CdZnS2 in P-4m2, -0.5% biaxial strain in the (110) plane
functional: Stillinger-Weber (force field)
mean atomic volume: 22.0 A^3/atom

SnGe3O4 in Pm
functional: rev-vdW-DF2
mean atomic volume: 16.7 A^3/atom

C in Fd-3m, -1% equibiaxial strain in (001)
functional: PBE
mean atomic volume: 5.6 A^3/atom
measured: unstrained C (Fd-3m): volume = 5.67 Å³/atom (293 K, diffraction)

CdZnSSe in P3m1, -1% equibiaxial strain in (0001)
functional: Stillinger-Weber (force field)
mean atomic volume: 23.5 A^3/atom